Calculated properties

As measured, CdTe (F-43m) has a refractive index of 2.7 (at 3000 nm).
Q: What does r2SCAN, of the electrons alone, at long wavelengths give for zinc-blende CdTe (space group F-43m)?
A: The birefringence Δn is 0.000 and the refr. index is 2.736.

Measurements on MgAl2O4 (Fd-3m) find a refractive index of 1.71 (spinel, at 589 nm, natural gem).
Task: estimate the HSE06, of the electrons alone, at long wavelengths result for MgAl2O4 spinel (space group Fd-3m).
Answer: birefringence Δn 0.000 and refr. index 1.693

Task: estimate the HSE06, on the structure from r2SCAN+U, of the electrons alone, at long wavelengths result for TaWO5 (space group C2/c).
Answer: birefringence Δn 0.331 and refr. index 2.345

Task: estimate the HSE06, of the electrons alone, at long wavelengths result for BaGa2Sb2O7 (space group #155).
Answer: birefringence Δn 0.118 and refr. index 1.788

In the lab, LiFeO2 (phase not stated) shows a refractive index of 2.14 (at 589 nm).
Task: estimate the HSE06, on the structure from r2SCAN+U, of the electrons alone, at long wavelengths result for gamma-LiFeO2.
Answer: birefringence Δn 0.134 and refr. index 2.249

Task: estimate the r2SCANh, of the electrons alone, at long wavelengths result for SrTeO4 (space group #60).
Answer: birefringence Δn 0.108 and refr. index 1.735

Task: estimate the HSE06, of the electrons alone, at long wavelengths result for SmIO5 (space group #15).
Answer: birefringence Δn 0.030 and refr. index 1.888

In the lab, PbZr0.4Ti0.6O3 (alloy, P4mm) shows a refractive index of 2.5 (film, at 800 nm, ellipsometry).
Task: estimate the r2SCANh, of the electrons alone, at long wavelengths result for Pb5Zr2Ti3O15 (space group Pmm2).
Answer: birefringence Δn 0.057 and refr. index 2.344

As measured, Y2Si2O7 (phase not stated) has a refractive index of 1.744 (at 589 nm, greatest principal value).
Task: estimate the r2SCAN, of the electrons alone, at long wavelengths result for γ-Y2Si2O7 (space group #14).
Answer: birefringence Δn 0.055 and refr. index 1.757

Task: estimate the r2SCANh, of the electrons alone, at long wavelengths result for BeCdSn2P4 (space group #82).
Answer: birefringence Δn 0.017 and refr. index 3.099

Q: What does PBE0, of the electrons alone, at long wavelengths give for Cd2TeO5 (space group C2/c)?
A: The birefringence Δn is 0.033 and the refr. index is 1.978.

Q: What does PBE0, of the electrons alone, at long wavelengths give for BaSb2O6 (space group #162)?
A: The birefringence Δn is 0.125 and the refr. index is 1.761.